PET-OMAD-S (machine-learned potential) run on SnPtCo2O4 [C2/m], -0.8% biaxial strain in the (001) plane finished: volume per atom = 10.7 A^3/atom
PBE run on TlYS2 [R-3m, rhombohedral] finished: volume per atom = 26.4 A^3/atom
PBEsol run on hafnium orthosilicate (HfSiO4) [P21/c, monoclinic] finished: volume per atom = 9.9 A^3/atom [lab value: HfSiO4 (I41/amd): volume = 10.73 Å³/atom (diffraction)]
PET-OMAD-S (machine-learned potential) run on ordered GaP0.75Sb0.25 [Amm2, orthorhombic] finished: volume per atom = 22.0 A^3/atom
rev-vdW-DF2 run on TiO2 [P3221], -0.8% biaxial strain in the (0001) plane finished: volume per atom = 18.6 A^3/atom [lab value: unstrained TiO2 (P42/mnm): volume = 10.39 Å³/atom (diffraction)]
PET-MAD-S 1.6+D3(BJ) (machine-learned potential) run on Bi2Sb2S3Te3 [Cm, monoclinic], ε_[010] = +0.75%, uniaxial finished: volume per atom = 29.6 A^3/atom
PET-OMat-S (machine-learned potential) run on MgZnNI [R3m, rhombohedral] finished: volume per atom = 17.5 A^3/atom
RPBE run on Ag2AlBZrO6 [R3m] finished: volume per atom = 14.3 A^3/atom